Computed values

manganese monotelluride (MnTe) [No. 194] (-1.2% biaxial strain in the (0001) plane) was studied in DFT (LDA), where its lattice constant a equals 3.909 Å, its c equals 5.138 Å, its D_calc equals 8.915 g/cc, its mean distance to the closest neighbouring atom equals 2.583 Å, its shortest bond length from Mn to its first coordination sphere equals 2.569 Å and its largest Mn–ligand distance in the first coordination shell equals 2.597 Å. Experimentally, unstrained MnTe (hexagonal, P63/mmc) has a density of 6 g/cm³ (298 K). Within DFT-PBE, alpha-gallium(III) phosphate [No. 152] (-0.5% uniaxial strain along [11-20]) is found to have a lattice constant a of 5.008 Å, a c of 11.27 Å, a D_calc of 3.363 g/cc, a mean distance to the closest neighbouring atom of 1.596 Å, a shortest bond length from O to its first coordination sphere of 1.546 Å and a largest O–ligand distance in the first coordination shell of 1.547 Å. In the lab, unstrained GaPO4 (P3121) shows a = 4.9, c = 11.05 Å (single crystal). In the lab, unstrained GaPO4 (trigonal, P3121) shows a density of 3.567 g/cm³. Within DFT (LDA), Si [Ia-3] is found to have a lattice constant a of 6.574 Å, a D_calc of 2.627 g/cc and a mean distance to the closest neighbouring atom of 2.328 Å. In the lab, Si (Ia-3) shows a = 6.636 Å (Si(III), cI16, metastable phase made under pressure) and a density of 2.559 g/cm³ (Si-III (gamma), cubic, metastable, after pressure release). ZrHfSe3Te [No. 156] (+0.5% biaxial strain in the (0001) plane) was studied in r²SCAN+D3(BJ), where its lattice constant a equals 3.834 Å, its c equals 12.65 Å, its D_calc equals 6.540 g/cc, its mean distance to the closest neighbouring atom equals 2.715 Å, its shortest bond length from Se to its first coordination sphere equals 2.655 Å and its largest Se–ligand distance in the first coordination shell equals 2.701 Å.